DFT results

GGA-PBEsol predicts that the (11-20) face of CoPt3Cu3 (R3m, no. 160) (film 4.0 angstroms in thickness) has a mean nearest-neighbour distance of 2.474 Å, an extent of the slab's atomic coordinates along the surface normal of 2.712 Å and a shortest nearest-neighbor distance of 2.089 Å.
r²SCAN predicts that a neutral copper vacancy defect (VCu) (next to 4 Cu, 3 Ga, 3 Sc and 1 Zr) in ScZrCu4Ga2 (P-6m2, no. 187) (32 atoms per supercell) has a mean density of states in a window of roughly ±0.4 eV centred on EF of 0.457 states/eV per atom.
r²SCAN predicts that FrAgS (Cmcm, no. 63) has a lattice constant a of 7.253 Å, a b-axis length of 9.057 Å, a length of lattice vector c of 6.529 Å, a calculated density of 5.621 g/cm^3, a mean nearest-neighbour distance of 2.792 Å and a shortest nearest-neighbor distance of 2.366 Å.
HSE gives the (110) face of Hf5MnFe4 (P4/mmm, no. 123) (film 4.4 angstroms in thickness) a workfunction of 4.0 eV.
r2SCAN+SOC gives a phosphorus dopant on a nitrogen site (PN) (4-fold site) in SrHf2N3 (C2/m, no. 12) (1 in every 15 substituted) (remark: doubtful: it includes the strain energy of another functional's geometry) a substitution energy of 2.7 eV.
DFT-LDA gives the (100) surface of LaPdGaAl2 (Imm2) (8.6 Å film) a workfunction of 4.0 eV.
r²SCAN gives Hf substituting for Zr in MgZr3N (Pm-3m) (1 in 24) a mean density of states in a window of roughly ±0.4 eV centred on EF of 0.512 states/eV per atom.
PET-OMAD-S (machine-learned potential) gives Pd4Pt4Zn3 (Cm, no. 8) an isotropic aggregate VS of 1.889 km s⁻¹ and a θD from elastic constants of 261.0 K.
TM predicts that the (11-20) face of La3P2S (P-3m1, no. 164) (film 10.5 angstroms in thickness) (remark: doubtful: it includes the strain energy of another functional's geometry) has a surface energy γ of 1.3 J/m².
r²SCAN predicts that the (001) surface of Y2C (Fd-3m) (12.8 Å film) has a workfunction of 2.8 eV. Experimentally, Y2C (R-3m) has a work function of 2.9 eV (polycrystal, photoelectron spectroscopy).
GGA-PBEsol predicts that Pb substituting for Cr (site 2 of 2) in Cr4GeSe8 (R-3m) (1 in 8) has a mean density of states in a window of roughly ±0.4 eV centred on EF of 0.534 states/eV per atom, a spin polarization near the Fermi level of 65.58 %, a net spin magnetisation per cell of 17.87 μ_B and a highest spin moment of any atom of 2.876 μ_B.
GGA-PBEsol gives neutral interstitial nitrogen (N_i) in Sr4Ca3Au2 (C2/m, no. 12) (relative to the pure elements, supercell of 27 atoms) a formation energy E_f of -1.6 eV.